First-principles data

Ti3MoCo2Si3 (Amm2) was studied in DFT-r2SCAN, where its length of lattice vector a equals 3.446 Å, its b-axis lattice constant equals 10.77 Å, its unit-cell parameter c equals 6.540 Å, its volumetric mass density equals 6.046 g/cm^3, its average nearest-neighbour interatomic distance equals 2.410 Å and its shortest bond length from Co to its first coordination sphere equals 2.278 Å. Within LAK, NbVTi2O8 (C222) is found to have a net magnetic moment μ of 0.17 Bohr magnetons per atom. ordered Si0.1Ge0.9 (I-4m2) was studied in MACE-MPA-0 (machine-learned potential), where its B0 equals 75 GPa. LaCuGe (P-6m2) ((0001) biaxial strain, ε = +1.5%) was studied in DFT-HSE06, where its volume per atom equals 22.7 Å3/atom. LiNbPt2 (P4/mmm) (+2% equibiaxial strain in (001), other strain components zero) was studied in WC, where its DOS within ~0.2 eV of EF equals 0.631 states/eV per atom and its ⟨vF⟩ equals 5.156 10⁵ m/s. GaBPAs (R3m) was studied in DFT-HSE06, where its length of lattice vector a equals 3.610 Å, its unit-cell parameter c equals 17.93 Å, its volumetric mass density equals 4.589 g/cm^3, its average nearest-neighbour interatomic distance equals 2.094 Å, its shortest bond length from P to its first coordination sphere equals 1.955 Å and its longest P bond length in the first coordination shell equals 1.955 Å. FePdNi (Ama2) was studied in EAM (force field) (remark: doubtful: it relaxed to a cell whose proportions differ from the given one's by over 8%), where its volume per atom equals 12.6 Å3/atom. LiBSe2 (I-42d) was studied in DFT-PBEsol, where its lowest q = 0 optical phonon frequency ν_opt (minus sign if imaginary) equals 85.08 cm-1, its mean clamped-ion dielectric constant equals 6.404 and its directionally averaged long-wavelength refractive index equals 2.530. Within DFT-PBEsol, uranium trisilicide (Pm-3m) is found to have a volume per atom of 15.8 Å3/atom. When it is measured, the volume is 16.36 Å³/atom (diffraction). Hg3BeS4 (R3m) was studied in PET-OMAD-S (machine-learned potential), where its volume per atom equals 22.3 Å3/atom. Within PET-OMat-S (machine-learned potential), Sr2AgGa (R3m) is found to have a lowest q = 0 optical phonon frequency ν_opt (minus sign if imaginary) of 69.48 cm-1. Ca2IrNi3P4 (P-4m2) was studied in DFT-PBEsol, where its DOS within ~0.2 eV of EF equals 0.564 states/eV per atom.